With GGA-PBEsol, we obtain for ZnHg3Te4 (Pc, no. 7) a volume of 32.8 Å³ per atom.
With HSE06 hybrid DFT, we obtain for Hg8N4I3Cl (P-3m1) a volume of 28.0 Å³ per atom.
With TM, we obtain for Pb3Zn5Si4 (P-43m, no. 215) a volume of 21.1 Å³ per atom.
Calculations on Mn2La2O3Se2 (I4/mmm, no. 139) with GGA-PBEsol (remark: not the ground state) yield a volume of 16.9 Å³ per atom.
With r2SCAN meta-GGA, we obtain for Ca4Sr8Ba (I4/m, no. 87) a volume of 53.0 Å³ per atom.
With PET-OMAD-S+D3(BJ) (machine-learned potential), we obtain for Zr2HfS3Se3 (R3, no. 146) a volume of 21.5 Å³ per atom.
Calculations on TiZr2S3Se3 (Cm, no. 8) with r2SCAN+D3(BJ) yield a volume of 23.1 Å³ per atom.
Calculations on Ta2Ni4AlGe5 (I4/mmm) with GGA-PBEsol yield a volume of 13.6 Å³ per atom.
With GGA-PBEsol, we obtain for CuSc2Se (Cmcm, no. 63) a volume of 18.5 Å³ per atom.
Calculations on Hf3TiCr2Ir2 (I4mm) with r2SCAN meta-GGA (remark: doubtful) yield a volume of 16.4 Å³ per atom.
Calculations on Mg5ZnS5Se (R3) with r2SCAN meta-GGA yield a volume of 22.6 Å³ per atom.
Calculations on CdTlFBr2 (P21/m, no. 11) with rev-vdW-DF2 yield a volume of 27.5 Å³ per atom.
Calculations on NbCo3NiAg (R3m) with PET-OMat-S (machine-learned potential) yield a volume of 12.8 Å³ per atom.
With SevenNet-l3i5 (machine-learned potential), we obtain for NbKO3 (Pm-3m, no. 221) a volume of 13.4 Å³ per atom. Measurements on NbKO3 (P4mm) find a volume of 12.98 Å³/atom (diffraction).
Calculations on HfPtSe3Te (P1) with rVV10 (remark: doubtful: it relaxed to a cell whose proportions differ from the given one's by over 8%) yield a volume of 25.9 Å³ per atom.
Calculations on AuCa2AsO6 (C2/m, no. 12) with HSE06 hybrid DFT yield a volume of 12.2 Å³ per atom.